How well do first-principles methods describe AgInP2O7 (P21/c)?

Density: lab: 4.67 g/cm³ (monoclinic, single crystal, calculated from X-ray cell) | calculated: r2SCAN meta-GGA 4.62 g/cm³
Volume: lab: 12.82 Å³/atom (296 K, diffraction) | calculated: r2SCAN meta-GGA 12.95 Å³/atom